Crystal  Symmetry  expt.  Functional  Atomic volume [Å³ per atom]
Li2CrO3  C2/m  -  r²SCAN  8.3
K2LiAs3Te3O18  P3  -  r2SCAN+rVV10  14.0
K3Mg2SbO6  C2/m  -  r²SCAN  13.0
A15 Nb3Au  -  volume = 17.73 Å³/atom (diffraction)  r²SCAN  17.8
TmFeNi3B4  Pmm2  -  PBE  9.8
LuHSe  P63/mmc  -  HSEsol  15.2
Mn3CrPN5  P21  -  r²SCAN  11.2
Mn2HF3  P-421m  -  r2SCAN+U  12.5
La3YN4  P4/mmm  -  r²SCAN  17.8
AuCl  Ibam  -  r²SCAN  26.6
defect chalcopyrite ZnAl2Se4  -  volume = 23.58 Å³/atom (diffraction)  r2SCAN+rVV10  23.8
TlCrO3  Pnma  -  r2SCAN+U  11.1
NaFe2TiO6  C2  -  r²SCAN  12.5
BaCuScSe3  C2/m  -  HSEsol  24.0
Ba2TiGe2  Ibam  -  r²SCAN  32.5
ScHfCoAs2  R3m  -  r²SCAN  18.1